Computed values

GGA-PBEsol predicts that orthorhombic Nb2OC [Imm2] has a D_calc of 8.034 g/cm3, a mean NN distance of 2.229 angstrom, a unit cell dimension a of 2.922 angstrom, a b-axis lattice constant of 2.936 angstrom, a c-axis lattice parameter of 10.30 angstrom and an average distance from the O site to its 6 nearest neighbors of 2.263 angstrom.
GGA-PBE predicts that tetragonal Pb2SnTiO6 [P4/mmm] has a D_calc of 8.496 g/cm3, a mean NN distance of 2.156 angstrom, a unit cell dimension a of 4.054 angstrom, a c-axis lattice parameter of 8.052 angstrom and an average distance from the Pb site to its 12 nearest neighbors of 2.860 angstrom.
GGA-PBEsol predicts that rhombohedral Sc2InY2N5 [R-3m] has a D_calc of 5.918 g/cm3, a mean NN distance of 2.314 angstrom, a unit cell dimension a of 3.312 angstrom, a c-axis lattice parameter of 40.10 angstrom and an average distance from the Y site to its 6 nearest neighbors of 2.384 angstrom.
r²SCAN gives BiGaS2Te [Imm2] a D_calc of 4.702 g/cm3, a mean NN distance of 2.468 angstrom, a unit cell dimension a of 7.056 angstrom, a b-axis lattice constant of 7.460 angstrom, a c-axis lattice parameter of 12.62 angstrom and an average distance from the Bi site to its 4 nearest neighbors of 2.839 angstrom.
GGA-PBE predicts that cubic Na3SbSe4 [I-43m] (-1.2% biaxial strain in the (001) plane) has a D_calc of 3.954 g/cm3, a mean NN distance of 2.733 angstrom, a d_min(Sb–first shell) of 2.519 angstrom, a longest center-to-vertex distance in the Sb coordination polyhedron of 2.519 angstrom and a (001) out-of-plane strain of 1.114 %.
GGA-PBE predicts that hexagonal LiBeBi [P6_3/mmc] has a D_calc of 5.878 g/cm3, a mean NN distance of 2.692 angstrom, a unit cell dimension a of 4.232 angstrom, a c-axis lattice parameter of 8.195 angstrom and an average distance from the Bi site to its 3 nearest neighbors of 2.443 angstrom.
GGA-PBE gives tetragonal NbWCSi [P4/mmm] a D_calc of 9.629 g/cm3, a mean NN distance of 2.388 angstrom, a unit cell dimension a of 3.376 angstrom, a c-axis lattice parameter of 4.793 angstrom and an average distance from the W site to its 6 nearest neighbors of 2.390 angstrom.
GGA-PBEsol predicts that tetragonal CeRhHg2In3 [P-4m2] has a D_calc of 10.30 g/cm3, a mean NN distance of 2.855 angstrom, a unit cell dimension a of 4.642 angstrom, a c-axis lattice parameter of 7.398 angstrom and an average distance from the Hg site to its 11 nearest neighbors of 3.118 angstrom.
r²SCAN predicts that rhombohedral HfVO4 [R-3m] has a D_calc of 8.354 g/cm3, a mean NN distance of 2.071 angstrom, a unit cell dimension a of 3.474 angstrom, a c-axis lattice parameter of 16.74 angstrom and an average distance from the V site to its 8 nearest neighbors of 2.078 angstrom.
rev-vdW-DF2 predicts that trigonal WMoS2Se2 [P3m1] has a D_calc of 7.224 g/cm3, a mean NN distance of 2.459 angstrom, a unit cell dimension a of 3.235 angstrom, a c-axis lattice parameter of 12.73 angstrom and an average distance from the Mo site to its 6 nearest neighbors of 2.475 angstrom.
GGA-PBEsol predicts that lacunar spinel Mo4AlS8 [F-43m] (ε_biax = +1.5% in the (001) plane) has a D_calc of 4.840 g/cm3, a mean NN distance of 2.315 angstrom, a d_min(Al–first shell) of 2.281 angstrom, a longest center-to-vertex distance in the Al coordination polyhedron of 2.281 angstrom and a (001) out-of-plane strain of -1.451 %.
PBE+D3(BJ) predicts that 2H-tin(IV) sulfide [P-3m1] has a D_calc of 4.486 g/cm3, a mean NN distance of 2.585 angstrom, a unit cell dimension a of 3.671 angstrom, a c-axis lattice parameter of 5.797 angstrom and a closest interatomic contact involving tin of 2.585 angstrom. In experiments on it, the density is 4.6 g/cm³ (specific gravity relative to water) and a = 3.64, c = 5.87 Å (trigonal).
GGA-PBEsol gives monoclinic CSi7 [Cm] a D_calc of 2.522 g/cm3, a mean NN distance of 2.128 angstrom, a unit cell dimension a of 12.13 angstrom, a b-axis lattice constant of 3.627 angstrom, a c-axis lattice parameter of 6.341 angstrom and an angle between the a and c axes of the conventional cell of 100.1 deg.
GGA-PBEsol predicts that monoclinic In3Al2BN6 [Cm] has a D_calc of 5.703 g/cm3, a mean NN distance of 1.847 angstrom, a unit cell dimension a of 11.84 angstrom, a b-axis lattice constant of 3.208 angstrom, a c-axis lattice parameter of 7.858 angstrom and an angle between the a and c axes of the conventional cell of 105.8 deg.
GGA-PBE gives tetragonal Cu2Mn2AsSb [P4mm] (remark: not the ground state) a D_calc of 7.871 g/cm3, a mean NN distance of 2.565 angstrom, a unit cell dimension a of 3.853 angstrom, a c-axis lattice parameter of 6.163 angstrom and an average distance from the Mn site to its 12 nearest neighbors of 2.654 angstrom.
GGA-PBEsol gives Ti2SiSn [P-6m2] a D_calc of 5.883 g/cm3, a mean NN distance of 2.678 angstrom, a unit cell dimension a of 3.067 angstrom, a c-axis lattice parameter of 8.404 angstrom and an average distance from the Sn site to its 6 nearest neighbors of 2.895 angstrom.
GGA-PBEsol predicts that rhombohedral Tl4AsF [R-3m] has a D_calc of 9.899 g/cm3, a mean NN distance of 2.692 angstrom, a unit cell dimension a of 5.369 angstrom, a c-axis lattice parameter of 18.37 angstrom and a d_avg (Tl site to first-shell neighbours) of 3.094 angstrom.
GGA-PBEsol gives zinc-blende gallium(III) nitride a D_calc of 6.110 g/cm3, a mean NN distance of 1.948 angstrom, a unit cell dimension a of 4.498 angstrom and an average distance from the N site to its 4 nearest neighbors of 1.948 angstrom. In the lab, it shows a density of 6.08 g/cm³ (zincblende) and a = 4.52 Å (3C, 298 K).
GGA-PBEsol predicts that zircon-type lutetium orthophosphate has a D_calc of 6.679 g/cm3, a mean NN distance of 1.660 angstrom, a unit cell dimension a of 6.743 angstrom, a c-axis lattice parameter of 5.904 angstrom and an average distance from the P site to its 4 nearest neighbors of 1.547 angstrom. In experiments on it, the density is 6.53 g/cm³ and a = 6.798, c = 5.961 Å (zircon).
GGA-PBEsol gives Mg4Cd4S5Se3 [R3m] a D_calc of 3.923 g/cm3, a mean NN distance of 2.504 angstrom, a unit cell dimension a of 4.140 angstrom, a c-axis lattice parameter of 80.76 angstrom and an average distance from the Cd site to its 4 nearest neighbors of 2.550 angstrom.
GGA-PBE predicts that spinel cadmium gallium oxide [Fd-3m] (+2% uniaxial deformation along [110]) has a D_calc of 6.255 g/cm3, a mean NN distance of 2.045 angstrom, a d_min(Ga–first shell) of 2.023 angstrom, a longest center-to-vertex distance in the Ga coordination polyhedron of 2.058 angstrom and an average Poisson strain of -0.696 %. In the lab, unstrained CdGa2O4 (spinel, Fd-3m) shows a density of 6.62 g/cm³ (X-ray density).
GGA-PBE gives tetragonal CoRhAl2 [P4/mmm] a D_calc of 7.108 g/cm3, a mean NN distance of 2.518 angstrom, a unit cell dimension a of 2.941 angstrom, a c-axis lattice parameter of 5.829 angstrom and an average distance from the Rh site to its 14 nearest neighbors of 2.733 angstrom.
GGA-PBEsol predicts that rhombohedral Li2TaAsO6 [R3] has a D_calc of 6.339 g/cm3, a mean NN distance of 1.882 angstrom, a unit cell dimension a of 5.017 angstrom, a c-axis lattice parameter of 13.18 angstrom and an average distance from the As site to its 6 nearest neighbors of 1.844 angstrom.
GGA-PBEsol gives orthorhombic Al3BN2As2 [Pmm2] a D_calc of 4.106 g/cm3, a mean NN distance of 1.937 angstrom, a unit cell dimension a of 2.933 angstrom, a b-axis lattice constant of 3.580 angstrom, a c-axis lattice parameter of 10.38 angstrom and an average distance from the N site to its 4 nearest neighbors of 1.852 angstrom.
GGA-PBEsol predicts that rhombohedral Na2Li2OS [R3m] has a D_calc of 1.953 g/cm3, a mean NN distance of 2.274 angstrom, a unit cell dimension a of 4.102 angstrom, a c-axis lattice parameter of 18.88 angstrom and an average distance from the S site to its 8 nearest neighbors of 2.579 angstrom.
GGA-PBEsol predicts that orthorhombic AgGa4 [Ccce] has a D_calc of 7.018 g/cm3, a mean NN distance of 2.627 angstrom, a unit cell dimension a of 5.456 angstrom, a b-axis lattice constant of 11.96 angstrom, a c-axis lattice parameter of 5.609 angstrom and an average distance from the Ag site to its 8 nearest neighbors of 2.683 angstrom.
r²SCAN gives hexagonal MoIr [P-6m2] a D_calc of 16.15 g/cm3, a mean NN distance of 2.744 angstrom, a unit cell dimension a of 2.770 angstrom, a c-axis lattice parameter of 4.459 angstrom and a closest interatomic contact involving iridium of 2.744 angstrom.
GGA-PBE gives orthorhombic BaBr2 [Pnma] a D_calc of 4.636 g/cm3, a mean NN distance of 3.300 angstrom, a unit cell dimension a of 8.364 angstrom, a b-axis lattice constant of 5.063 angstrom, a c-axis lattice parameter of 10.05 angstrom and a d_avg (Br site to first-shell neighbours) of 3.335 angstrom. In the lab, it shows a density of 4.781 g/cm³ (C23) and a = 8.276, b = 4.956, c = 9.919 Å (quoted from Brackett et al., on the paper's own axes).
GGA-PBE gives tetragonal ordered Hf0.75Zr0.25S2 [P-4m2] a D_calc of 5.951 g/cm3, a mean NN distance of 2.535 angstrom, a unit cell dimension a of 4.384 angstrom, a c-axis lattice parameter of 12.82 angstrom and an average distance from the Zr site to its 4 nearest neighbors of 2.543 angstrom.
GGA-PBEsol gives hexagonal W3Co3Ge2Si [P-62m] a D_calc of 12.91 g/cm3, a mean NN distance of 2.385 angstrom, a unit cell dimension a of 5.983 angstrom, a c-axis lattice parameter of 3.741 angstrom and an average distance from the W site to its 15 nearest neighbors of 2.822 angstrom.
GGA-PBEsol predicts that triclinic La3SiI5 [P-1] has a D_calc of 5.031 g/cm3, a mean NN distance of 2.984 angstrom, a unit cell dimension a of 8.336 angstrom, a b-axis lattice constant of 9.777 angstrom, a c-axis lattice parameter of 9.858 angstrom and a d_avg (Si site to first-shell neighbours) of 2.186 angstrom.
r²SCAN gives LiCl [Pm-3m] a D_calc of 2.042 g/cm3, a mean NN distance of 2.819 angstrom, a unit cell dimension a of 3.255 angstrom and a closest interatomic contact involving lithium of 2.819 angstrom. When LiCl (rock-salt, Fm-3m) is measured, the density is 2.068 g/cm³ (298 K).